First-principles data

We ran r2SCAN on RbInGeBr6 (P312) and found that its volumetric mass density is 3.721 g cm⁻³, its mean nearest-neighbour (NN) spacing is 2.795 Å, its a-axis length is 7.130 Å, its c is 7.626 Å and its mean bond length between the In site and its 6 nearest neighbours is 2.699 Å. When PbBi$_2$S$_4$ (R$\bar{3}$m, #166) is calculated with r2SCAN+rVV10+SOC, the volume per atom is 26.0 Å^3/atom. Experiment gives PbBi2S4 (Pnma) a volume of 25.19 Å³/atom (diffraction). We ran HSE06 on Pb$_2$MgSnTe$_4$ (R3m, #160) ((11$\bar{2}$0)-plane biaxial strain: +1%) and found that its volume per atom is 32.2 Å^3/atom. We ran evGW0@r2SCAN on KMg$_4$Sb$_3$ (R$\bar{3}$m, #166) ((0001)-plane biaxial strain: +1%) and found that its calculated smallest valence-to-conduction band gap at the same k-point is 1.694 eV. We ran r2SCAN+rVV10 on Ta$_2$GaC MAX phase (P6$_3$/mmc, #194) ((0001)-plane biaxial strain: -2.4%) and found that its electronic DOS in a window of about ±0.2 eV centered on the Fermi energy is 0.323 states/eV per atom, its strain energy per atom is 17.41 meV/atom and its average in-plane stress (σ$_{xx}$ + σ$_{yy}$)/2 (tensile > 0) is -8.771 GPa. When AgCu$_3$ (Pmmm, #47) is calculated with WC (remark: doubtful), the mean Fermi speed is 9.327 10⁵ m/s. We ran PBEsol on Al$_2$S$_3$ (Pbcn, #60) (constrained to the Ga$_2$S$_3$ lattice) and found that its lowest Γ-point phonon frequency excluding acoustic modes (imaginary reported as negative) is 112.4 cm⁻¹. We ran PBEsol on Mg$_2$Zn$_3$S$_3$Te$_2$ (R3m, #160) and found that its Voigt–Reuss–Hill shear modulus is 20.40 GPa, its isotropic Young's modulus in the Voigt–Reuss–Hill (VRH) scheme is 54.41 GPa, its stiffness matrix element C11 is 84.39 GPa, its stiffness matrix element C12 is 40.75 GPa and its stiffness matrix element C13 is 34.13 GPa. We ran r2SCAN+D3(BJ) on β-V$_2$O$_5$ (+2.4% [100] uniaxial strain, lateral dimensions fixed) (remark: without LO-TO splitting) and found that its maximum zone-center phonon frequency (no LO-TO splitting) is 1100 cm⁻¹. In experiments on unstrained V2O5 (P21/m), the highest zone-centre phonon is 1017 cm⁻¹ (powder, Raman spectroscopy). We ran LDA on CdI2-type SiS2 (P-3m1) (at 4.5 GPa) and found that its volume per atom is 15.9 Å^3/atom. When SiS2 (I-42d) at ambient pressure is measured, the volume is 21.34 Å³/atom (diffraction). We ran PET-OMAD-S (machine-learned potential) on Rh$_5$Cd (P4/mmm, #123) (under uniaxial strain of -1.2% in the [110] direction) and found that its strain energy per atom is 1.840 meV/atom and its σ$_{uniaxial}$ (tensile > 0) is -3.461 GPa. We ran HSE06+D3(BJ) on TiTe$_2$ (R3m, #160) and found that its electronic DOS in a window of about ±0.2 eV centered on the Fermi energy is 0.298 states/eV per atom and its mean Fermi speed is 3.017 10⁵ m/s. We ran r2SCAN on AgHI$_2$ (I4/mcm, #140) (constrained to the KHI$_2$ lattice) and found that its lowest Γ-point phonon frequency excluding acoustic modes (imaginary reported as negative) is -75.31 cm⁻¹, its ⟨ε$_∞$⟩ is 4.854 and its directionally averaged long-wavelength refractive index is 2.203. We ran HSE06 on Ca$_3$ZnO (Pm$\bar{3}$m, #221) and found that its bulk modulus is 48 GPa. When La6InSn3 (Pmm2) is calculated with PET-MAD-S 1.6 (machine-learned potential), the formation energy from the elements is -0.72 eV/atom. When NbW5Ta2 (I4/mmm) (on the lattice of NbW5Mo2) is calculated with PBEsol, the phonon-induced electrical resistivity parallel to the basal plane at 300 K is 3.384 uOhm cm, the ρ$_{ph}$(300 K) along c is 3.346 uOhm cm, the λ$_{ep}$ is 0.193 and the electron mean free path at 300 K is 24.73 nm. When VTi$_2$SiC$_4$ (P3m1, #156) (under uniaxial strain of -1% in the [11$\bar{2}$0] direction) is calculated with r2SCAN, the calculated E$_g$ is 0.00 eV. We ran LDA on SiP (R3m, #160) and found that its formation energy from the elements is -0.14 eV/atom. In experiments on SiP (Cmc21), the formation enthalpy is -0.325 eV/atom. We ran r2SCAN on LaNbAl$_4$ (F$\bar{4}$3m, #216) (constrained to the ScNbAl$_4$ lattice) and found that its mean nearest-neighbour (NN) spacing is 2.748 Å and its mean bond length between the La site and its 16 nearest neighbours is 3.092 Å. When TiIr2Zn (P4/mmm) is calculated with PBEsol, the stiffness matrix element C33 is 301.9 GPa, the stiffness matrix element C44 is 129.8 GPa, the intraband plasma frequency ω$_p$ (isotropic average) is 3.065 eV, the intraband plasma energy for polarisation parallel to the basal plane is 2.848 eV, the Drude plasma frequency for light polarized along c is 3.459 eV and the direction-averaged ρλ is 33.91 10⁻¹⁶ Ω m². When Ta$_3$TiRh$_2$ (P4mm, #99) is calculated with r2SCAN, the electronic DOS in a window of about ±0.2 eV centered on the Fermi energy is 0.783 states/eV per atom. We ran r2SCAN-L on BaMgIn$_3$ (I$\bar{4}$m2, #119) ((001)-plane biaxial strain: -1%) and found that its calculated E$_g$ is 0.00 eV. We ran r2SCAN on SrPbO$_3$ (R$\bar{3}$, #148) and found that its CBM effective mass is 0.38 m0. When BaPdTe (I4$_1$md, #109) is calculated with HSE06, the calculated smallest valence-to-conduction band gap at the same k-point is 1.023 eV.